First-principles data

Ti5Te4 [#87]
functional: SOGGA
density of electronic states g(E) within roughly 0.4 eV on either side of the Fermi level: 0.907 states/eV per atom

Sc5Si3 [#193], germanium-for-scandium substitution (Ge_Sc) (8-fold site), 1 in every 20 substituted
functional: r2SCAN meta-GGA
density of electronic states g(E) within roughly 0.4 eV on either side of the Fermi level: 0.600 states/eV per atom

Heusler AlCo2Ta
functional: r2SCAN meta-GGA
density of electronic states g(E) within roughly 0.4 eV on either side of the Fermi level: 0.209 states/eV per atom
largest single-site spin moment (m_max): 1.171 μB
measured: ordered moment 0.75 μB (for Co)

Mg3Pd2Ag3 [P-62m], neutral Ag vacancy, 24-atom cell
functional: HISS
density of electronic states g(E) within roughly 0.4 eV on either side of the Fermi level: 0.263 states/eV per atom

In4La2CaSr [#166], silver-for-indium substitution (Ag_In) (14-fold site), 1 in every 16 substituted
functional: GGA-PBEsol
density of electronic states g(E) within roughly 0.4 eV on either side of the Fermi level: 0.702 states/eV per atom

SnAuSb [#216]
functional: AM05
remark: doubtful
density of electronic states g(E) within roughly 0.4 eV on either side of the Fermi level: 0.472 states/eV per atom

GaZn3Pt4Ca2 [#115], neutral calcium self-interstitial (Ca_i), 30-site supercell
functional: MS0
density of electronic states g(E) within roughly 0.4 eV on either side of the Fermi level: 0.335 states/eV per atom

InNi2CoSb [#187], cadmium-for-indium substitution (Cd_In), 1 in every 6 substituted
functional: r2SCAN meta-GGA
density of electronic states g(E) within roughly 0.4 eV on either side of the Fermi level: 0.783 states/eV per atom

Zn6AuMn [#123], palladium-for-gold substitution (Pd_Au), 1 in every 4 substituted
functional: GGA-PBEsol
density of electronic states g(E) within roughly 0.4 eV on either side of the Fermi level: 0.353 states/eV per atom
spin polarisation in the vicinity of the Fermi level: -18.69 %
total magnetic moment per cell: 12.14 μB
largest single-site spin moment (m_max): 2.985 μB

WCo6Mn6Ge5 [#189], distant dopant pair
functional: AM05
density of electronic states g(E) within roughly 0.4 eV on either side of the Fermi level: 0.905 states/eV per atom
spin polarisation in the vicinity of the Fermi level: -17.58 %
largest single-site spin moment (m_max): 2.212 μB

HfTa3C4 [I4/mmm]
functional: DFT-LDA
density of electronic states g(E) within roughly 0.4 eV on either side of the Fermi level: 0.293 states/eV per atom

PtCoGe2 [#11], gold-for-cobalt substitution (Au_Co), 1 in every 8 substituted
functional: r2SCAN+rVV10
density of electronic states g(E) within roughly 0.4 eV on either side of the Fermi level: 0.294 states/eV per atom

Mg2Sc3Pd3 [P63/mcm], Zr substituting for Sc, 1 in 12
functional: GGA-PBEsol
density of electronic states g(E) within roughly 0.4 eV on either side of the Fermi level: 0.742 states/eV per atom

Zn2AgY5 [#69], neutral zinc antisite on the silver site (Zn_Ag), 32-site supercell
functional: GGA-PBEsol
density of electronic states g(E) within roughly 0.4 eV on either side of the Fermi level: 1.144 states/eV per atom

Pd5LaP [#123], barium-for-lanthanum substitution (Ba_La), 1 in every 4 substituted
functional: GGA-PBEsol
density of electronic states g(E) within roughly 0.4 eV on either side of the Fermi level: 0.346 states/eV per atom

W3NbS7Te [#156]
functional: GFN1-xTB (tight binding)
density of electronic states g(E) within roughly 0.4 eV on either side of the Fermi level: 0.276 states/eV per atom